Simulation summary

Within PBE, MnLi5O4 (C2/m) is found to have a computed E_gap of 1.29 eV.

AlSr2LiO4 (P21/m) was studied in PBE, where its computed E_gap equals 4.23 eV.

CeLi8C (I4/mmm) was studied in r²SCAN, where its computed E_gap equals 0.00 eV.

Within r²SCAN, CoTeSe (P21/c) is found to have a computed E_gap of 0.00 eV.

Within r²SCANh, rhombohedral AlLaO3 (R-3c) is found to have a computed E_gap of 5.23 eV. In the lab, it shows a band gap of 5.6 eV (single crystal, optical measurement).

Within r²SCAN, In2ZnRbP3 (Ama2) is found to have a computed E_gap of 0.78 eV.

Zn2GaPN4 (Pc) was studied in r²SCANh, where its computed E_gap equals 3.90 eV.

PtS2Cl6 (P-1) was studied in r²SCAN+D4, where its computed E_gap equals 2.05 eV.

Within r²SCAN+rVV10, SrAg2As2 (I4/mmm) is found to have a computed E_gap of 0.00 eV.

MnGeF8 (C2/m) was studied in r²SCAN+U, where its computed E_gap equals 2.11 eV.

TlGaO2 (Cmce) was studied in HSE06, where its computed E_gap equals 3.24 eV.

Within HSE06, ZnMgSrN2 (P3m1) is found to have a computed E_gap of 2.11 eV.

Sr2ThHfO6 (P21/c) was studied in HSE06, where its computed E_gap equals 6.14 eV.

Within HSE06, SnGeS3 (P21/c) is found to have a computed E_gap of 2.17 eV. When SnGeS3 (P21/c) is measured, the band gap is 2.23 eV.

Within HSE06, SiOBr2 (P-4) is found to have a computed E_gap of 5.95 eV.

Within r²SCAN, TlAuNa2 (P63/mmc) is found to have a computed E_gap of 0.00 eV.

Within r²SCAN, Ni4NpSi (Cmmm) is found to have a computed E_gap of 0.00 eV.

ScSr2O3Cl (P4/nmm) was studied in HSE06, where its computed E_gap equals 5.48 eV.

Within HSE06, AgBaBS3 (P-6) is found to have a computed E_gap of 3.18 eV.

Within r²SCAN+D4, Si2H5Cl2 (P1) is found to have a computed E_gap of 3.27 eV.

Within HSE06, InGe3Te (P-3m1) is found to have a computed E_gap of 0.40 eV.

NiCuO2 (C2/m) was studied in HSE06, where its computed E_gap equals 2.94 eV. Measurements on NiCuO2 (phase not stated) find a band gap of 2.4 eV (sol-gel film on p-Si).

Within HSE06, KNO3 phase II is found to have a computed E_gap of 5.00 eV.

Sc2Ni2Ge (I4/mmm) was studied in r²SCAN, where its computed E_gap equals 0.00 eV.